Computed values

Task: estimate the rSCAN result for IrNi5Cu2Al8 (Cmmm).
Answer: electronic DOS in a window of about ±0.4 eV centered on the Fermi energy 0.344 states/eV per atom

Q: What does AM05 give for C14 Fe2Sc (magnetic ordering: ferromagnetic)?
A: The electronic DOS in a window of about ±0.4 eV centered on the Fermi energy is 0.935 states/eV per atom, the electron spin polarization in an energy window around E_F is 5.29 % and the largest atomic spin magnetic moment is 1.526 μ_B.

Q: What does PET-OMAD-S (machine-learned potential) give for GeSi2O6 (No. 5) (uniaxial strain ∥ [001]: +2%, transverse dimensions constant)?
A: The wavenumber of the lowest-lying optical phonon at the Brillouin zone centre (negative if imaginary) is 118.1 cm^-1.

Task: estimate the vdW-DF-C09 result for Sn2Cu3Ag3 (No. 6) ((001) biaxial strain, ε_∥ = +1.5%, ε_⊥ = 0).
Answer: electronic DOS in a window of about ±0.2 eV centered on the Fermi energy 0.244 states/eV per atom

Task: estimate the r2SCAN+D3(BJ) result for Bi8Se3P (No. 156).
Answer: cell volume per atom 29.8 Å3/atom

Q: What does LDA give for Co2GaAl (P4/mmm) (+3% uniaxial strain along [110])?
A: The electronic DOS in a window of about ±0.2 eV centered on the Fermi energy is 0.545 states/eV per atom and the mean Fermi speed is 2.517 10⁵ m/s.

Q: What does PBE+D3(BJ) give for SnMo3S8 (No. 25) ((010) in-plane biaxial strain of +2.4%)?
A: The longest Mo bond length in the first coordination shell is 2.475 Å and the out-of-plane strain normal to (010) is -1.146 %.

Task: estimate the PBE result for Mg3Cr6Pt5Cd (R3m).
Answer: unit-cell parameter a 4.328 Å and cell length c 53.15 Å

Task: estimate the WC result for SnGe2Si2 (R3m) (-2.4% biaxial strain in the (0001) plane).
Answer: electronic DOS in a window of about ±0.2 eV centered on the Fermi energy 0.212 states/eV per atom

Q: What does r2SCAN+rVV10 give for a nanosheet of PtO2?
A: The valence band maximum below the vacuum level is 7.34 eV.

Task: estimate the PET-OMat-S (machine-learned potential) result for TiSi (No. 65).
Answer: wavenumber of the lowest-lying optical phonon at the Brillouin zone centre (negative if imaginary) 145.6 cm^-1

Task: estimate the SevenNet-0 (machine-learned potential) result for GeGa2Se2Te2 (No. 119).
Answer: wavenumber of the lowest-lying optical phonon at the Brillouin zone centre (negative if imaginary) -119.2 cm^-1

Measurements on unstrained CdSe (α, P63mc) find a band gap of 1.74 eV (298 K).
Task: estimate the HSEsol result for wurtzite CdSe (No. 186) (+1.5% [11-20]/[1-100] shear strain).
Answer: calculated smallest valence-to-conduction band gap at the same k-point 1.575 eV

Experiment gives Cd2EuSb2 (trigonal, P-3m1) at ambient pressure a saturation moment per atom of 1.4 μB (single crystal, in a saturating field, 2 K, isothermal magnetisation).
Q: What does PBE give for Cd2EuSb2 (No. 164) (pressure: 6 GPa)?
A: The net magnetic moment μ is 1.40 Bohr magnetons per atom.

Q: What does HSE06@PBE give for Hf2N2O (No. 36)?
A: The calculated bandgap energy is 4.50 eV.

Q: What does r2SCAN give for TiZrMg2O6 (No. 107)?
A: The cell volume per atom is 13.5 Å3/atom.

Q: What does PBE+D3(BJ) give for TiZrSe2Te2 (No. 10) ((001) in-plane biaxial strain of -1.6%)?
A: The longest Se bond length in the first coordination shell is 2.657 Å and the out-of-plane strain normal to (001) is 0.754 %.

Experimentally, unstrained Nb3CrS6 (sqrt3 x sqrt3 Cr-intercalated 2H-NbS2, P6322) has a saturation moment per atom of 0.268 μB (single crystal, 2 K, M(H) magnetometry).
Task: estimate the BLYP result for Nb3CrS6 (No. 182) ((10-10) in-plane biaxial strain of +1.5%).
Answer: net magnetic moment μ 0.30 Bohr magnetons per atom

Task: estimate the PBE result for Ti2WC2Si (P63mc).
Answer: cell volume per atom 12.0 Å3/atom

Q: What does SevenNet-l3i5 (machine-learned potential) give for BiPb5 (No. 155)?
A: The cell volume per atom is 32.0 Å3/atom.

Q: What does PBE+D3(BJ) give for SnZrS3Se (No. 156) (-1.5% strain applied along the [1-100] axis)?
A: The calculated smallest valence-to-conduction band gap at the same k-point is 1.139 eV.

Q: What does LDA give for CoWAs (No. 129)?
A: The ΔE_f is 0.02 eV/atom.

Q: What does PET-OMAD-S (machine-learned potential) give for CdCu2SiSe4 (No. 82) ((001) in-plane biaxial strain of +1.2%)?
A: The cell volume per atom is 22.2 Å3/atom.

Q: What does PBE give for GaCuSiO4 (No. 9) ((001) in-plane biaxial strain of +0.5%)?
A: The direction-averaged hole mass m_h (harmonic mean) is 3.284 mₑ, the strain-induced change in total energy is 0.282 meV atom⁻¹ and the mean in-plane stress (negative in compression) is 0.747 GPa.